NbMnAs$_{5}$ (Pnma, no. 62) | PBE | volume 18.4 Å³ per atom
2H-Au | PBEsol | volume 17.3 Å³ per atom [observed: volume = 17.77 Å³/atom (diffraction)]
Sn$_{3}$Ge$_{3}$Si$_{4}$ (Imm2, no. 44), biaxial ε$_{∥}$ = +2.4%, (100) plane | PBE | volume 26.6 Å³ per atom
PtAlPb (Imma, no. 74) | PET-OMAD-S (machine-learned potential) | volume 19.2 Å³ per atom
A-type Gd$_{2}$O$_{3}$, biaxial ε$_{∥}$ = +2%, (0001) plane | r2SCAN | volume 14.4 Å³ per atom [observed: unstrained Gd2O3 (Ia-3): volume = 15.80 Å³/atom (293 K, diffraction)]
Ta$_{3}$Ir$_{2}$Co$_{6}$Al (Cm, no. 8) | vdW-DF-C09 | volume 13.0 Å³ per atom
LaCeCu$_{2}$Sn$_{2}$ (P$\bar{6}$m2, no. 187) | PBEsol | volume 23.1 Å³ per atom
LiCaCrF6 (P-31c) | PBEsol | volume 12.1 Å³ per atom
W$_{3}$MoSi$_{8}$ (P2/m, no. 10), uniaxial [001] strain of +1.6% | PBEsol | volume 13.5 Å³ per atom
Ga$_{2}$AsBi (P3m1, no. 156), uniaxial [1$\bar{1}$00] strain of +1% | SevenNet-0 (machine-learned potential) | volume 28.3 Å³ per atom
InGa3N4 (Cm), +0.5% biaxial strain in the (100) plane | CHGNet 0.3.0 (machine-learned potential) | volume 12.8 Å³ per atom
h-MgO (P63/mmc) | LDA | volume 10.7 Å³ per atom [observed: MgO (Fm-3m): volume = 9.28 Å³/atom (77 K, diffraction)]
Pb$_{3}$ZrTi$_{2}$O$_{9}$ (Pmm2, no. 25), uniaxial [100] strain of +1.5% | LDA | volume 12.9 Å³ per atom
TaWRu (P3m1, no. 156) | PBE | volume 16.2 Å³ per atom
wurtzite GaAs | r2SCAN+D3(BJ)-ATM | volume 22.5 Å³ per atom [observed: GaAs (F-43m): volume = 22.59 Å³/atom (diffraction)]
Ga$_{3}$P$_{2}$As (Cm, no. 8), ordered Cm structure | PET-OMat-S (machine-learned potential) | volume 21.8 Å³ per atom